Calculated properties

When corundum-type In2O3 (space group #167) is calculated with HSE06 hybrid DFT, the cell volume per atom is 12.7 Å3/atom. In experiments on it, the volume is 12.61 Å³/atom (diffraction).
We ran DFT (PBEsol) on FeCo3B4 (space group #36) and found that its cell volume per atom is 7.6 Å3/atom.